- Na₂LiAlF₆ in Fm-3m, No. 225: GGA-PBE bulk modulus K 58 GPa
- pyrite-type SnO2 in Pa-3, (001) surface, 7.7 Å film: GGA-PBEsol electron affinity χ 6.46 eV [experimental value: SnO2 (P42/mnm): electron affinity 4.9 eV]
- quartz-type germanium oxide: GGA-PBE E_form -1.57 eV per atom [experimental value: formation enthalpy -550 kJ/mol (298 K, thermochemical tables)]
- ordered Na₀.₅Li₀.₅TaO₃ in R3, No. 146, Nb dopant on a Ta site (Nb_Ta) (site 1 of 2), substituted fraction x = 1/8: HSE06@PBE calculated largest energy gap near the Fermi level 5.159 eV, calculated E_gap (HOMO-LUMO) 5.159 eV
- L12 ScIn₃, (111) slab, 10.3 Å thin film: GGA-PBEsol average distance from each atom to its closest neighbor 3.068 Å, distance between the top and bottom atomic planes of the slab 8.138 Å, smallest interatomic separation 3.018 Å
- CuGaPCl in R3m, No. 160, (11-20) slab, 7.7 Å thin film: GGA-PBE average distance from each atom to its closest neighbor 2.242 Å, distance between the top and bottom atomic planes of the slab 6.527 Å, smallest interatomic separation 2.191 Å
- AlBP₂, atomically thin sheet: GGA-PBEsol average in-plane Young's modulus of the sheet 81.83 N/m
- Fe3CoPtNi in Amm2, (010) surface, 7.4 Å film: GGA-PBEsol E_vac − E_F 4.76 eV
- Al₃P₂As in P3m1, No. 156, (11-20) slab, 7.8 Å thin film: GGA-PBEsol calculated band gap E_g 1.18 eV
- TaW3S8 in Cm: r2SCAN+rVV10 volume per atom 18.3 Å³ per atom
- ScFeCl₆ in R3, No. 146, atomically thin sheet, 2-layer stack: LDA cleaving energy 0.17 J/m²
- ordered MgS₀.₂₅Te₀.₇₅ in P3m1, No. 156, Sb dopant on a Te site (Sb_Te) (site 2 of 3), substituted fraction x = 1/12: WC (remark: doubtful: the moment doesn't fit the electron count, so bands are partly filled on this k-mesh) total spin magnetic moment of the cell 0.674 Bohr magnetons, largest on-site spin moment 0.166 Bohr magnetons